Formula; Space group; Case; Functional; Remark; Result; observed
(110) ordered Ba0.5Ca0.5TiO3 surface; I4mm, No. 107; -; r2SCAN; -; adsorption energy of H on an anion 0.27 eV; -
(011) orthorhombic platinum monosilicide surface; Pnma, No. 62; -; r2SCAN; on (011), nearest to Si; "barrier to splitting gaseous H2 in r2SCAN 0.302 eV; transition-state energy for splitting H2 in r2SCAN 0.30 eV"; -
Ca2Ge; Pnma; -; r2SCAN+rVV10; -; volume 27.4 Å³/atom; Ca2Ge (P63mc): volume = 31.39 Å³/atom (diffraction)
yttrium cobalt boride (YCo4B); P6/mmm, No. 191; -; revTPSS; -; magnetic moment 0.62 μB/atom; saturation moment per atom = 0.443 μB
La-Au-Bi compound La3Au3Bi4; I-43d, No. 220; -; r2SCAN; -; magnetic moment 0.00 μB/atom; -
Ca3EuO4; P4/mmm; -; r2SCAN; -; "elongation of the equilibrium shape 1; flatness of the equilibrium shape 1.13; share of the equilibrium shape on its main form of face 64 %; mean surface energy of the equilibrium shape 0.655 J/m²; formation energy of a 5 nm particle -3.052 eV per atom; sphericity of the equilibrium shape 0.80"; -
Ta-Pd-Pt compound TaPdPt2; Pmmn, No. 59; -; r2SCAN; -; formation energy -0.72 eV/atom; -
ZrGe2 (zirconium digermanide); Cmcm, No. 63; (021) surface; RPBE; on (021), next to Ge and Zr; "barrier to splitting gaseous H2 in RPBE 0.54 eV; transition-state energy for splitting H2 in RPBE 0.54 eV; energy of H2's fragments side by side in RPBE 0.11 eV"; -
Tm5MgIn3; P63/mcm; (0001) surface; r2SCAN; -; work function 3.05 eV; -
Rb2ErCl5; Pnma; (001) surface; r2SCAN+rVV10; 4f levels left out; ionization potential 6.74 eV; -
Li-Pd-Ga compound Li4Pd3Ga; R-3m, No. 166; -; r2SCAN; -; "density 6.42 g/cm³; energy above competing phases 0 meV/atom; cohesive energy 3.18 eV/atom; states at Fermi level 0.35 per eV per atom"; -
AgBO2; Cc; -; derived from HSE06, and from the study of doping limits (r2SCAN, against HSE06's band edges); -; span between the two doping limits 1.84 eV; -